Calculated properties

| Compound | Symmetry | Case | Theory | Result | expt. |
|---|---|---|---|---|---|
| NaLaAuP | F-43m | - | HSEsol | theoretical minimum direct band gap 0.936 eV | - |
| AsSeI | P2_1/m | - | r2SCAN+D3(BJ) | theoretical minimum direct band gap 1.485 eV | - |
| ordered AlP0.5Sb0.5 | R3m | pressure: 4 GPa | B1WC | theoretical minimum direct band gap 1.450 eV | - |
| TiSi3C4 | P-4m2 | - | N12-SX | theoretical minimum direct band gap 2.113 eV | - |
| CsBiSTe | R3m | - | hybrid DFT (HSE06) | theoretical minimum direct band gap 2.069 eV | - |
| MgHgSe2 | I-42d | - | GLLB-SC | theoretical minimum direct band gap 1.867 eV | - |
| Pb4CdS5 | R-3m | - | TASK | theoretical minimum direct band gap 1.571 eV | - |
| BaSrB2S5 | P1 | - | hybrid DFT (HSE06) | theoretical minimum direct band gap 3.562 eV | - |
| Sr2K2AsPO8 | Amm2 | - | DD-RSH-CAM+SOC | theoretical minimum direct band gap 8.503 eV | - |
| ZnGa2SiN4 | I-42m | - | optB88-vdW | theoretical minimum direct band gap 2.606 eV | - |
| CN | Pnnm | - | hybrid DFT (HSE06) | theoretical minimum direct band gap 6.126 eV | - |
| CaZr2TeO8 | Cmmm | - | MS-B86bl | theoretical minimum direct band gap 2.724 eV | - |
| Cu2AlBS4 | I-4 | +0.8% (001) biaxial strain | hybrid DFT (HSE06) | theoretical minimum direct band gap 2.978 eV; elastic strain energy 0.762 meV atom⁻¹; mean in-plane stress σ∥ (positive = tensile) 0.920 GPa | - |
| BeCdSi2As4 | I-4 | -2.25% strain along the [001] axis, no transverse cell relaxation | hybrid DFT (HSE06) | theoretical minimum direct band gap 1.800 eV; elastic strain energy 4.121 meV atom⁻¹; uniaxial tensile stress (negative in compression) -2.769 GPa | - |
| antifluorite Na2O | - | - | TASK | theoretical minimum direct band gap 4.442 eV | - |
| chalcopyrite ZnGeN2 | - | ε_biax = +1% in the (001) plane, all other strains zero | PBE0 | theoretical minimum direct band gap 3.523 eV | unstrained ZnGeN2 (beta-NaFeO2-type orthorhombic, Pna21): band gap 3.4 eV (powder, UV-vis diffuse reflectance) |